Task: estimate the LDA result for Ir<sub>3</sub>S<sub>8</sub> (#148).
Answer: density of states within about 0.4 eV of the Fermi energy 0.268 states/eV per atom

Q: What does r2SCAN give for ZrS (#129) (+1.6% biaxial strain parallel to (110), zero out-of-plane strain) (remark: doubtful)?
A: The average Fermi velocity is 4.619 10⁵ m/s.

Task: estimate the HSE12 result for RhCu (#99).
Answer: calculated E<sub>gap</sub> 0.00 eV

Task: estimate the PBEsol result for CsRbTeF<sub>6</sub> (#143) (under biaxial strain of +1% in the (0001) plane).
Answer: lowest q = 0 optical phonon frequency ν<sub>opt</sub> (minus sign if imaginary) 36.53 cm-1, average ε<sub>∞</sub> 2.462, directionally averaged long-wavelength refractive index 1.569 and extraordinary minus ordinary refractive index -0.053

Task: estimate the PBEsol result for MgLaPd<sub>2</sub> (#166).
Answer: V/N 21.1 Å³ per atom

Q: What does r2SCAN give for ZnZrF6 (R-3) (+1.6% uniaxial strain along [0001], other dimensions held)?
A: The lowest q = 0 optical phonon frequency ν<sub>opt</sub> (minus sign if imaginary) is 81.87 cm-1, the average ε<sub>∞</sub> is 2.216, the directionally averaged long-wavelength refractive index is 1.489 and the extraordinary minus ordinary refractive index is 0.015.

Task: estimate the PET-OMat-S (machine-learned potential) result for CuCdSn<sub>2</sub>Sb<sub>4</sub> (#82).
Answer: elastic stiffness constant C<sub>44</sub> 16.39 GPa, ν (Hill average) 0.365, longitudinal sound speed in the polycrystalline material 3.173 km s⁻¹, isotropic aggregate V<sub>S</sub> 1.462 km s⁻¹ and Debye temperature (elastic) 152.7 K

Q: What does r2SCAN give for CuGa4AlTe8 (P-42m) (remark: doubtful)?
A: The electron effective mass is 0.23 m_e.

Q: What does HSE06+D3(BJ) give for Al<sub>2</sub>C (#194)?
A: The lowest q = 0 optical phonon frequency ν<sub>opt</sub> (minus sign if imaginary) is 78.91 cm-1.

Q: What does PBEsol+DMFT give for NiO (#166) (under uniaxial strain of -3% in the [1-100] direction)?
A: The largest paramagnetic-state d-shell local moment at long times is 1.876 μB and the largest instantaneous d-shell moment m<sub>inst</sub> is 1.907 μB.

Experiment gives HfSiO4 (amorphous) a band gap of 6.0 eV.
Task: estimate the SCAN+rVV10 result for zircon-type HfSiO<sub>4</sub>.
Answer: calculated E<sub>gap</sub> 6.00 eV

Task: estimate the rSCAN result for YSc<sub>2</sub>GaN<sub>4</sub> (#65) (under biaxial strain of -0.8% in the (001) plane).
Answer: calculated E<sub>gap</sub> 0.83 eV

Task: estimate the r2SCAN result for W<sub>3</sub>TiN<sub>4</sub> (#6).
Answer: density of states within about 0.2 eV of the Fermi energy 0.165 states/eV per atom

Task: estimate the r²SCAN+SOC result for CdN<sub>6</sub> (#5).
Answer: V/N 14.3 Å³ per atom

Q: What does HSE06 give for CsGeH<sub>3</sub> (#160)?
A: The V/N is 20.6 Å³ per atom.

Q: What does PBEsol give for Rb<sub>6</sub>Au<sub>4</sub>BrCl (#139) (remark: doubtful)?
A: The average ε<sub>∞</sub> is 4.835 and the directionally averaged long-wavelength refractive index is 2.199.

Task: estimate the PBEsol result for Hg2 Mg2 S1 Se1 Te2 (Cmm2).
Answer: K<sub>0</sub> 44 GPa

Q: What does r2SCAN give for Cs<sub>2</sub>Cu<sub>2</sub>Cl<sub>2</sub>IBr (#38) (under uniaxial strain of +3% in the [001] direction)?
A: The V/N is 32.3 Å³ per atom.

Task: estimate the revPBE0 result for GaScIn<sub>2</sub>N<sub>4</sub> (#65).
Answer: V/N 11.6 Å³ per atom

Q: What does r2SCAN give for BaPtCd<sub>3</sub> (#107)?
A: The E<sub>f</sub> is -0.47 eV/atom.

Task: estimate the PBEsol result for Ga<sub>3</sub>Al<sub>3</sub>P<sub>4</sub>Sb<sub>2</sub> (#25).
Answer: V/N 22.8 Å³ per atom

Q: What does rVV10 give for Mo<sub>3</sub>SnS<sub>7</sub>Te (#156)?
A: The density of states within about 0.4 eV of the Fermi energy is 0.116 states/eV per atom.

When Lu2Si2O7 (C2/m) at ambient pressure is measured, the optical gap is 7.15 eV (10 K, exciton peak in synchrotron VUV luminescence excitation).
Q: What does r²SCAN+rVV10 give for C-type Lu<sub>2</sub>Si<sub>2</sub>O<sub>7</sub> (at 4 gigapascals)?
A: The calculated E<sub>gap</sub> is 5.27 eV.

Q: What does PBEsol give for Ga<sub>5</sub>AlP<sub>4</sub>As<sub>2</sub> (#156) (under uniaxial strain of +1% in the [11-20] direction)?
A: The lowest q = 0 optical phonon frequency ν<sub>opt</sub> (minus sign if imaginary) is 41.09 cm-1.